With PBEsol, we obtain for Cd3Zn3SeTe5 [P3m1, #156] a computed widest gap near the Fermi level of 0.278 eV and a computed gap between filled and empty levels of 0.278 eV.
With vdW-DF3-opt1, we obtain for scandium indium aluminum nitride (Sc3InAl2N6) [Pmmm, #47] a computed widest gap near the Fermi level of 0.753 eV and a computed gap between filled and empty levels of 0.753 eV.
Calculations on strontium lead tin oxide (SrPbSn2O6) [Imm2, #44] with DD-r2SCANH yield a computed widest gap near the Fermi level of 3.495 eV and a computed gap between filled and empty levels of 3.495 eV.
Calculations on Cs2HgI4 [P21] with vdW-DF3-opt2 yield a computed widest gap near the Fermi level of 1.913 eV and a computed gap between filled and empty levels of 1.913 eV.
With r2SCAN+D3(BJ)-ATM, we obtain for a neutral sodium antisite on the indium site (Na_In) (site 2 of 2) in Na2In2GeSe6 [Cc, #9] (44 atoms per supercell) a computed widest gap near the Fermi level of 1.213 eV and a computed gap between filled and empty levels of 0.248 eV. In experiments on undoped Na2In2GeSe6 (Cc), the band gap is 2.47 eV (powder, UV-vis-NIR diffuse reflectance).
Calculations on a neutral H interstitial in 2H-SnS2 [P-3m1] (27-atom cell) with optB88-vdW yield a computed widest gap near the Fermi level of 1.191 eV and a computed gap between filled and empty levels of 0.000 eV. Experimentally, undoped SnS2 (P-3m1) has a band gap of 2.2 eV (298 K, direct).
Calculations on In8SeS7 [Pm, #6] with r2SCAN yield a computed widest gap near the Fermi level of 1.636 eV and a computed gap between filled and empty levels of 1.636 eV.
With HSE06, we obtain for silver substituting for sodium (Ag_Na) in KNaSmTaO5 [P4/nmm, #129] (substituted fraction x = 1/4) (remark: doubtful: the cells may be in different spin or electronic states, so their differences needn't come from the stated change) a computed widest gap near the Fermi level of 3.326 eV and a computed gap between filled and empty levels of 3.326 eV.
With HSE06+D3(BJ), we obtain for a neutral sulfur antisite on the gallium site (S_Ga) in magnesium gallium sulfide (Mg2Ga2S5) [P-3m1, #164] (36 atoms per supercell) a computed widest gap near the Fermi level of 1.518 eV and a computed gap between filled and empty levels of 0.000 eV.
Calculations on a neutral tungsten vacancy (V_W) in magnesium zinc tungsten oxide (MgZn2WO6) [R3, #146] (40 atoms per supercell) with r2SCAN yield a computed widest gap near the Fermi level of 1.879 eV and a computed gap between filled and empty levels of 0.439 eV.
Calculations on weissbergite (TlSbS2) with r2SCAN yield a computed widest gap near the Fermi level of 1.307 eV and a computed gap between filled and empty levels of 1.307 eV. Experimentally, it has a band gap of 1.56 eV (300 K, indirect, reflectivity).
Calculations on phosphorus substituting for tellurium (P_Te) (next to 3 Sc) in Sc2GeSb2Te7 [P-3m1, #164] (substituted fraction x = 1/21) with HSE06 yield a computed widest gap near the Fermi level of 0.715 eV and a computed gap between filled and empty levels of 0.000 eV.
Calculations on antimony substituting for silicon (Sb_Si) in SiGe [P4122, #91] (substituted fraction x = 1/32) with HSE06 yield a computed widest gap near the Fermi level of 0.890 eV and a computed gap between filled and empty levels of 0.000 eV. In experiments on Si0.5Ge0.5 (alloy, amorphous), the optical gap is 1.43 eV (film, hydrogenated a-Si,Ge:H, about 50 at.% Ge, magnetron sputtered, Tauc plot).
Calculations on indium substituting for tin (In_Sn) (next to 4 S and 2 Te) in Sn3PtS6Te2 [Cm, #8] (substituted fraction x = 1/12) with HSE06 yield a computed widest gap near the Fermi level of 0.353 eV and a computed gap between filled and empty levels of 0.000 eV.
With DD-RSH-CAM, we obtain for a neutral interstitial helium atom (He_i) in aluminum antimonide (AlSb) [P42/mnm, #136] (32 atoms per supercell) a computed widest gap near the Fermi level of 1.364 eV and a computed gap between filled and empty levels of 1.364 eV. As measured, undoped AlSb (zincblende, F-43m) has a band gap of 1.62 eV.
With HSE06, we obtain for a neutral hydrogen vacancy (V_H) in CsNa2H2F [Immm, #71] (30 atoms per supercell) a computed widest gap near the Fermi level of 2.211 eV, a computed gap between filled and empty levels of 1.114 eV, a net spin moment of the cell of 1 μB and a largest spin moment on one atom of 0.019 μB.